First-principles data

We ran TPSS on hcp Mg [P63/mmc] (+1% biaxial strain in the (0001) plane) and found that its ⟨vF⟩ is 10.13 10⁵ m/s.
We ran GGA-PBEsol on InGa3Sb2As2 [P3m1, trigonal] (under uniaxial strain of +3.6% in the [1-100] direction) and found that its V/N is 27 Å3/atom.
We ran GGA-PBEsol on B2 scandium monoarsenide and found that its formation energy per atom is -0.9 eV atom⁻¹. Experimentally, ScAs (Fm-3m) has a formation enthalpy of -268 kJ/mol, or -1.39 eV/atom (298 K).
We ran HSE06+D3 on C10H8BCl2N2 [P-1, triclinic] and found that its a is 6.992 angstrom, its lattice parameter b is 8.684 angstrom, its lattice parameter c is 9.330 angstrom, its calculated density is 1.538 g/cm^3, its average distance from each atom to its closest neighbor is 1.218 angstrom and its min. N–1NN distance is 1.348 angstrom. In experiments on it, a = 6.899, b = 8.749, c = 9.278 Å (100 K, X-ray diffraction, on the paper's own axes).
When TaIr8 [I4/mmm, tetragonal] is calculated with r²SCAN, the density of states N(E) averaged over approximately EF ± 0.2 eV is 0.836 states/eV per atom.
We ran r²SCAN on Ga3Al2N4P [R3m] and found that its density of states N(E) averaged over approximately EF ± 0.2 eV is 0.062 states/eV per atom.
We ran CAM-B3LYP on CsK2F3 [P-3m1, trigonal] and found that its calculated Eg (direct) is 10.92 eV.
We ran SevenNet-l3i5 (machine-learned potential) on Cu3PSe4 [Pmn21] (+1% uniaxial strain along [100]) and found that its energy relative to the unstrained structure is 0.279 meV atom⁻¹ and its uniaxial stress (tension positive) is 0.429 GPa.
When Mg6SnO8 [Fm-3m] is calculated with rigid-ion Morse (force field), the V/N is 11 Å3/atom.
We ran SevenNet-l3i5 (machine-learned potential) on Lu5Se4P [I4/mmm, tetragonal] and found that its bulk modulus K is 84 GPa.
When a free-standing 2D crystal of chromium(III) oxide chloride (uniaxially strained in-plane by +1%, normal to a shortest lattice vector, remaining dimensions unchanged) is calculated with PBEsol+U, the CBM depth below vacuum is 5.2 eV.
We ran HSE06+D3 on AlSeCl [Pmmn] (at 2 GPa) and found that its largest Cl–ligand distance in the first coordination shell is 2.341 angstrom and its ΔV/V0 is -7.029 %.